Simulation summary

| formula | space group | system | theory | result | measured |
|---|---|---|---|---|---|
| trigonal Cs2PtHg | P-3m1 | - | r2SCAN | magnetic moment 0.0 μB per atom | - |
| monoclinic Cs2UO2Br4 | P21/c | - | r2SCAN | theoretical density 4.55 g/cc; energy relative to the most stable decomposition products -70 meV/atom; cohesion energy 4.29 eV/atom | - |
| rock-salt KCl | Fm-3m | - | r2SCAN | electronic contribution to the dielectric constant from r2SCAN 2.25 | electronic permittivity = 2.17 |
| TaNi2 | I4/mmm | - | PBE | magnetic moment 0.0 μB per atom | - |
| rhombohedral KNb(BO3)2 | R-3 | - | r2SCAN | calculated direct gap E_g^dir 3.21 eV | - |
| Cs3Al2S4Br | C2/m | - | PBE | heat of formation -1.4 eV/atom | - |
| monoclinic Ge5Sb2Te5 | Cm | - | r2SCAN+D4 | theoretical density 6.18 g/cc; Fermi-level density of states 0.015 per eV per atom | - |
| CaMgCo2H6 | P4/mmm | - | r2SCAN | magnetic moment 0.0 μB per atom | - |
| orthorhombic Rb2TlPdCl5 | Pmma | - | r2SCAN | volume per atom 30 Å³/atom | - |
| hexagonal RbBaAs | P63/mmc | - | r2SCAN | theoretical density 4.73 g/cc; energy relative to the most stable decomposition products 22 meV/atom; cohesion energy 2.85 eV/atom | - |
| MnGeTe3 | R3m | - | r2SCAN+rVV10 | heat of formation -0.3 eV/atom | - |
| tetragonal ThFe12 | I4/mmm | - | r2SCAN | largest atomic magnetic moment 2.87 μ_B; volume magnetization μ_0M 1.99 T; spin polarization ratio at the Fermi energy (absolute value) 38 %; magnetic energy difference ΔE = E_other − E_FM (lowest-energy other order) 210 meV per magnetic atom | - |
| CsCl-type KF | - | - | r2SCAN | heat of formation -2.9 eV/atom | KF (Fm-3m): formation enthalpy = -562.6 kJ/mol, or -2.915 eV/atom (298 K) |
| NbON | Pmmn | - | r2SCAN+rVV10 | heat of formation -1.9 eV/atom | - |
| orthorhombic TlCl | Cmcm | - | HSE06 | calculated direct gap E_g^dir 3.19 eV | TlCl (CsCl structure, Pm-3m): smallest direct gap = 3.41 eV (4.2 K, X6+ to X6-) |
| monoclinic Se2Br | Cm | - | HSE06 | calculated direct gap E_g^dir 2.53 eV | - |
| rhombohedral LiAl2SbO6 | R3 | - | r2SCAN | elastic shear modulus 117 GPa; elastic modulus (E) 289 GPa | - |
| cubic K6AuO2I | Fm-3m | - | r2SCAN+rVV10 | heat of formation -1.1 eV/atom | - |
| cubic Cs2AgBaCl6 | Fm-3m | - | r2SCAN | largest atomic magnetic moment 0.41 μ_B; volume magnetization μ_0M 0.03 T; magnetic energy difference ΔE = E_other − E_FM (lowest-energy other order) 0.0 meV per magnetic atom | - |
| trigonal Li2Ba2LaN3 | P3m1 | - | r2SCAN | calculated bandgap 0.0 eV | - |
| Ag3Sb | P4/mmm | - | r2SCAN | volume per atom 20 Å³/atom | Ag3Sb (Pmm2): volume = 18.93 Å³/atom (diffraction) |
| trigonal BaHgPb | P-3m1 | - | r2SCAN | elastic shear modulus 13 GPa; elastic modulus (E) 34 GPa | - |
| hexagonal CeIr2B | P6222 | - | PBE | volume per atom 16 Å³/atom | - |
| cubic KNiCrF6 | F-43m | transition: Curie | PBE+U linear response, Monte Carlo | T_C (linear response) 128 K | - |
| tetragonal VAu | P4/mmm | - | PBE | magnetic moment 0.0 μB per atom | - |
| cubic K2SnF6 | Fm-3m | - | PBE | calculated bandgap 5.4 eV | - |
| triclinic KGaGe2Se6 | P1 | - | r2SCAN+rVV10 | magnetic moment 0.0 μB per atom | - |
| trigonal KAl(SO4)2 | P-3m1 | compare: structure | PBEsol | V_0 (PBEsol) 13.80 Å³/atom; PBEsol formation enthalpy ΔH_f at 0 K -1.952 eV/atom | KAl(SO4)2 (P321): volume = 12.72 Å³/atom (diffraction) |
| BaIClF | I4/mmm | - | HSE06 | calculated bandgap 2.2 eV | - |
| tetragonal Li6RhBr8 | I4/mmm | - | r2SCAN+rVV10 | heat of formation -1.4 eV/atom | - |
| rhombohedral Cs3W2Br9 | R3m | - | r2SCAN+rVV10 | volume per atom 32 Å³/atom | - |
| CsLu3O5 | Pmmm | - | r2SCAN+rVV10 | magnetic moment 0.0 μB per atom | - |